Simulation summary

| formula | space group | system | functional | remark | result | lab value |
|---|---|---|---|---|---|---|
| LiAgB2Se4 | I-4 | on the lattice of LiAgB2S4 | r²SCAN | - | lowest ω$_{opt}$(Γ) (< 0 if imaginary) 38.43 1/cm | - |
| Mg$_{5}$S$_{4}$Se | #160 | - | optB88-vdW | doubtful: it includes the strain energy of another functional's geometry | formation energy per atom -1.60 eV atom⁻¹ | - |
| TaWGeSi3 | P4mm | -1.6% biaxial strain in the (100) plane | r2SCAN+SOC | - | mean density of states in a window of roughly ±0.2 eV centred on E$_{F}$ 0.214 states/eV per atom | - |
| Ga2Al4P3As3 | Pmm2 | - | revTPSS | doubtful: it includes the strain energy of another functional's geometry | formation energy per atom -0.46 eV atom⁻¹ | - |
| tin carbide Sn$_{5}$C$_{3}$ | #160 | - | PBEsol | - | formation energy per atom 0.62 eV atom⁻¹ | - |
| Hf$_{3}$WSe$_{5}$Te$_{3}$ | #156 | - | rev-vdW-DF2 | - | mean density of states in a window of roughly ±0.4 eV centred on E$_{F}$ 0.311 states/eV per atom | - |
| Cd$_{3}$Hg$_{5}$S$_{6}$Se$_{2}$ | #156 | - | PBEsol | - | arithmetic mean of the Voigt and Reuss shear moduli 15.79 GPa; E$_{VRH}$ 43.41 GPa; elastic stiffness constant C$_{11}$ 80.60 GPa; elastic stiffness constant C$_{12}$ 50.88 GPa; elastic stiffness constant C$_{13}$ 41.77 GPa; elastic stiffness constant C$_{33}$ 91.45 GPa | - |
| silver arsenate | #218 | (001) biaxial strain, ε$_{∥}$ = +3%, ε$_{⊥}$ = 0 | HSE06 | - | computed energy band gap 1.27 eV | unstrained Ag3AsO4 (P-43n): band gap = 1.6 eV (powder) |